First-principles data

compound & symmetry & system & theory & remark & calculated band gap [eV] & experiment \\
\hline
Au2Cu & P4/nmm & - & WC & - & 0.00 & - \\
HfNbC & Fmmm & - & HSE & - & 0.00 & - \\
CS14 & R-3m & at 1.5 GPa & r2SCAN+D3(BJ) & - & 2.54 & - \\
4H-zinc monosulfide & P6₃mc, hexagonal & -1% uniaxial deformation along [0001] & DD-r2SCANH & doubtful: the result may owe much to the strain of another method's geometry & 3.79 & unstrained ZnS (4H, P63mc): band gap 3.85 eV \\
BaCaAu2P2 & P-3m1 & - & HSE & - & 0.00 & - \\
BiRbSe₂ & R3̄m, rhombohedral & - & DD-PBE0 & - & 1.62 & - \\
AuCaSrAs & F4̄3m, cubic & using the SrCaAuSb cell parameters & evGW0@r2SCAN & - & 0.73 & - \\
antiperovskite InSc₃C & Pm3̄m, cubic & - & LDA & - & 0.00 & - \\
BiTeO & I4/mmm, tetragonal & - & r²SCAN & - & 0.00 & - \\
Nb2AlN & P63/mmc & - & PBEsol+DMFT & - & 0.00 & - \\
InHCl & I4/mmm, tetragonal & - & HSE & - & 3.55 & - \\
ordered In₀.₂Al₀.₈N & R3̄m, rhombohedral & at a pressure of 12 GPa & vdW-DF & - & 3.27 & In0.2Al0.8N (alloy, P63mc): band gap 4.24 eV (film, along c, 300 K, spectroscopic ellipsometry) \\
InNaSe₂ & P3̄m1, trigonal & - & TASK & - & 2.38 & - \\
wurtzite magnesium telluride & P6₃mc, hexagonal & - & HSE & - & 3.30 & band gap 3.49 eV (β, wurtzite, direct) \\
TiCoPtGa & I-4m2 & - & LDA & - & 0.00 & - \\
MoNb6In & Pm-3 & - & HSE & - & 0.00 & - \\
Ag3Si2 & R-3m & on the lattice of Cu3Si2 & r2SCAN+SOC & - & 0.00 & - \\
InCuAuPt & F222, orthorhombic & - & WC & - & 0.00 & - \\
Zn₂Sr₂Sb₂O & P6₃/mmc, hexagonal & - & r2SCAN+D3(BJ)-ATM & - & 0.90 & - \\
W₅Mo₄ & P3̄m1, trigonal & [11̄00], [0001] shear strain component = +4.5% & HSE & - & 0.00 & - \\
TiGeO₄ & I4̄m2, tetragonal & +2.4% (001) biaxial strain & GW (G₀W₀@PBE) & - & 4.16 & - \\
half-Heusler PtTiGe & - & -1.5% (110) biaxial strain & mBEEF & - & 0.98 & - \\
Ru₄TaCN₄ & P3m1, trigonal & - & PBEsol+SOC & - & 0.00 & - \\
TaNb2AlB8 & P6/mmm & - & PBEsol+DMFT & - & 0.00 & - \\
δ′-dititanium nitride & I4₁/amd, tetragonal & +1% (001) biaxial strain & AM05 & - & 0.00 & - \\
Cu₂Ba₂STeSe & Cm, monoclinic & +2% (001) biaxial strain & HSE & - & 1.74 & - \\
Ga₂InTe₂Se & Cm, monoclinic & +3% biaxial strain parallel to (001), zero out-of-plane strain & PBEsol+D3(BJ) & - & 0.86 & - \\
Al₂InP₃ & P3m1, trigonal & +1% biaxial strain parallel to (0001), zero out-of-plane strain & r²SCAN & - & 1.67 & - \\
ordered Cd₀.₂₅Zn₀.₇₅S₀.₇₅Te₀.₂₅ & P3m1, trigonal & uniaxial strain ∥ [11̄00]: +1.5%, transverse dimensions constant & DD-r2SCANH & - & 1.53 & - \\
LuGeBi & Cmcm, orthorhombic & - & HSE & - & 0.00 & - \\
InTlBa₂Br₅Cl & P1, triclinic & using the Sr₂TlInBr₅Cl cell parameters & GW (G₀W₀@PBEsol) & - & 4.78 & - \\
AuPd₄ & Immm, orthorhombic & +1.5% biaxial strain parallel to (010), zero out-of-plane strain & HSEsol & - & 0.00 & - \\